SrCu2Ga [R-3m, #166] by r²SCAN -> volume 20.7 Å³/atom; vs experiment: volume = 20.96 Å³/atom (diffraction)
TaMn2Pt9 [P4/mmm] by r²SCAN -> volume 15.2 Å³/atom
Nb3Fe5Co3Al [P3m1, #156] by r²SCAN -> volume 13.1 Å³/atom
BiAl(BO3)2 [R-3] by r²SCAN -> volume 10.2 Å³/atom